- orthorhombic Cu-Al compound CuAl₃ [Cmmm]: AM05 volume 14.7 Å³ per atom
- rhombohedral Ru-Pt-Ag-Al compound Ru₂PtAgAl₄ [R3̄m]: SevenNet-0 (machine-learned potential) volume 14.3 Å³ per atom
- monoclinic ordered Si₀.₅Ge₀.₅ [Cc], -1% biaxial strain in the (010) plane: PBEsol volume 21.1 Å³ per atom
- alpha-Fe: RPBE volume 11.8 Å³ per atom; vs lab value: volume 11.84 Å³/atom (diffraction)
- WMo3N4 [P-3m1]: PBE volume 10.1 Å³ per atom
- spinel Hf₃N₄: rSCAN volume 13.1 Å³ per atom; vs lab value: Hf3N4 (I-43d): volume 10.75 Å³/atom (diffraction)
- hexagonal barium hafnium sulfide BaHfS₃ [P6₃/mmc]: PET-OMat-S (machine-learned potential) volume 25.8 Å³ per atom
- GeSi5N8 [I-4], -0.8% biaxial strain in the (001) plane: GFN1-xTB (tight binding) volume 10.6 Å³ per atom
- B2 VFe: PET-OMat-S (machine-learned potential) volume 11.9 Å³ per atom; vs lab value: volume 12.32 Å³/atom (diffraction)
- orthorhombic molybdenum chromium nitride Mo₂CrN₃ [Cmc2₁]: PET-OMat-S (machine-learned potential) volume 9.5 Å³ per atom
- orthorhombic Pt-Ag compound Pt₃Ag [Cmmm]: MACE-MPA-0 (machine-learned potential) volume 15.9 Å³ per atom; vs lab value: Pt3Ag (Pm-3m): volume 14.83 Å³/atom (diffraction)
- cubic Ni-Al compound NiAl [P2₁3]: PBE volume 12.4 Å³ per atom; vs lab value: NiAl (Pm-3m): volume 11.96 Å³/atom (diffraction)